DFT results

crystal & symmetry & measured & theory & result \\
\hline
Li5CuBi2 & I-42d, no. 122 & - & r2SCAN+rVV10 & computed minimum direct band gap 0.48 eV \\
MgBeTeS & P3m1, no. 156 & - & HSE & computed minimum direct band gap 3.17 eV; ρ_calc 3.51 g/cm3; ΔE vs. competing phases 84 meV atom⁻¹ \\
(PCl4)(ICl2) & P-42_1m, no. 113 & - & HSE & computed minimum direct band gap 3.34 eV \\
BaTa2V2O11 & R-3m, no. 166 & band gap 2.36 eV (powder, UV-vis diffuse reflectance) & HSE & computed minimum direct band gap 4.11 eV \\
K2FeBr4 & P-1, no. 2 & - & r2SCAN+U+rVV10 & computed minimum direct band gap 2.93 eV \\
BeMo2O2(P2O7)2 & P-42_1c, no. 114 & - & r2SCAN+U & computed minimum direct band gap 2.94 eV \\
NaSi2BO6 & I-4, no. 82 & - & HSE & computed minimum direct band gap 6.37 eV \\
KSr3GeCl3 & Pm-3m, no. 221 & - & HSEsol & computed minimum direct band gap 0.49 eV; ρ_calc 3.35 g/cm3; ΔE vs. competing phases 12 meV atom⁻¹ \\
Mn3Si4O12 & P4/nbm, no. 125 & - & r2SCAN+U+rVV10 & computed minimum direct band gap 1.73 eV \\
KFeTeO6 & P312, no. 149 & - & r2SCAN+rVV10 & computed minimum direct band gap 1.68 eV \\
BaAl2TiO6 & P1, no. 1 & - & r2SCAN+U & computed minimum direct band gap 5.02 eV \\
Cs2AgCuO2 & C2/m, no. 12 & - & r2SCANh & computed minimum direct band gap 2.18 eV; ρ_calc 4.65 g/cm3 \\